Rb2SrCaAsP in Pm (+3% uniaxial strain along [100], other dimensions held) was studied in PBEsol, where its calculated smallest direct gap equals 1.165 eV.

Within HSE06, rhombohedral Al4As3Sb in R3m (+1% uniaxial strain along [0001]) is found to have a calculated smallest direct gap of 1.441 eV, a harmonic average of the effective mass of holes over crystal directions of 0.270 m_e, a strain energy E_s of 0.946 meV/atom and a uniaxial stress (tension positive) of 1.265 GPa.

Within evGW0@r2SCAN, tetragonal LiMoNaO4 in I-4 is found to have a calculated smallest direct gap of 8.059 eV.

rhombohedral AuBr2Li in R-3m was studied in mBEEF, where its calculated smallest direct gap equals 3.534 eV.

Within DD-r2SCANH, rhombohedral Cl3Si in R-3 (+2.25% shear strain between [1-100] and [11-20]) is found to have a calculated smallest direct gap of 8.725 eV.

rhombohedral Al5AsGa2P6 in R3m (at 1 GPa) was studied in HSE06, where its calculated smallest direct gap equals 2.809 eV.

Within N12-SX, tetragonal Al2As3Ga2N in P-4m2 is found to have a calculated smallest direct gap of 1.292 eV and a median energy of optical transitions of 5.410 eV.

Within HSE06+D3, orthorhombic CH3SiNO in Pnma is found to have a calculated smallest direct gap of 7.219 eV.

triclinic Ag4GeS6Si in P1 (+2% uniaxial strain along [100]) was studied in r2SCAN, where its calculated smallest direct gap equals 1.160 eV.

Within WC, monoclinic HfLi2SSe2 in C2/m is found to have a calculated smallest direct gap of 0.512 eV.

Within DD-PBE0, tetragonal Ba2La2O5 in P4/mmm is found to have a calculated smallest direct gap of 3.826 eV.

tetragonal Al7N2P5 in I-4m2 (on the lattice of Ga7N2P5) was studied in r2SCAN, where its calculated smallest direct gap equals 1.329 eV.

trigonal ClCsGeO6 in P312 (-1.6% uniaxial strain along [11-20]) was studied in HSE06, where its calculated smallest direct gap equals 4.431 eV, its strain energy E_s equals 2.129 meV/atom and its uniaxial stress (tension positive) equals -2.679 GPa.

monoclinic AgAl2Cu3Ga2Te8 in C2 (+0.8% biaxial strain in the (001) plane) was studied in PBEsol0, where its calculated smallest direct gap equals 1.541 eV.

Within evGW0@PBEsol, tetragonal AuBr4Cl2CuRb2 in I4/mmm is found to have a calculated smallest direct gap of 1.246 eV.

La2OSeF2 in R-3m (at 4 GPa) was studied in HSE06, where its calculated smallest direct gap equals 4.148 eV.

Within HSE06, B4 magnesium selenide (-2.25% uniaxial strain along [11-20]) is found to have a calculated smallest direct gap of 3.648 eV, a harmonic average of the effective mass of holes over crystal directions of 0.684 m_e, a strain energy E_s of 2.045 meV/atom and a uniaxial stress (tension positive) of -1.141 GPa. Experimentally, unstrained MgSe (zinc blende, F-43m) has a band gap of 4.05 eV (300 K).

hexagonal Mg2O5Y2 in P6_3/mmc was studied in HSE06, where its calculated smallest direct gap equals 4.489 eV.

Within HSE06, tetragonal GeHfO8Si2 in I-4m2 is found to have a calculated smallest direct gap of 3.288 eV.

LiAg2TaSe4 in I-4 was studied in HSE06, where its calculated smallest direct gap equals 2.528 eV and its harmonic average of the effective mass of holes over crystal directions equals 0.861 m_e.

rhombohedral C2HfSi in R3m was studied in PBEsol, where its calculated smallest direct gap equals 0.849 eV.

monoclinic CdO7Si2Zr in C2 was studied in HSE06, where its calculated smallest direct gap equals 5.652 eV and its harmonic average of the effective mass of holes over crystal directions equals 1.961 m_e.

Within DSH, triclinic C10H12As2O4 in P-1 is found to have a calculated smallest direct gap of 6.704 eV.

Within HSE06, rhombohedral rubidium dibromoiodate in R-3m (on the lattice of KIBr2) is found to have a calculated smallest direct gap of 3.225 eV and a harmonic average of the effective mass of holes over crystal directions of 1.760 m_e.

Within HSE06, AgF2H in R-3m (at 8 GPa) is found to have a calculated smallest direct gap of 3.807 eV.

Within SCAN0, PbNa2GeO4 in I222 is found to have a calculated smallest direct gap of 5.294 eV.

Within LDA, β-iron disilicide (-2% biaxial strain in the (010) plane) is found to have a calculated smallest direct gap of 0.861 eV. Experiment gives unstrained FeSi2 (beta-FeSi2, Cmce) a smallest direct gap of 0.89 eV (single crystal, 80 K, photoconductivity).

Within r2SCAN, tetragonal Au3CuS2 in I4_1/amd is found to have a calculated smallest direct gap of 0.720 eV.

Within GLLB-SC, orthorhombic AgCu3Te4Ti in I222 (-0.8% biaxial strain in the (001) plane) is found to have a calculated smallest direct gap of 1.713 eV.

Na2BaBe2F8 in R-3m (on the lattice of Na2SrBe2F8) was studied in SG4, where its calculated smallest direct gap equals 7.228 eV.

trigonal Mg2Pb4Se5Te in P-3m1 (+2.4% biaxial strain in the (11-20) plane) was studied in AK13, where its calculated smallest direct gap equals 1.769 eV.

monoclinic AlFS in P2_1/m was studied in DD-RSH-CAM, where its calculated smallest direct gap equals 6.797 eV.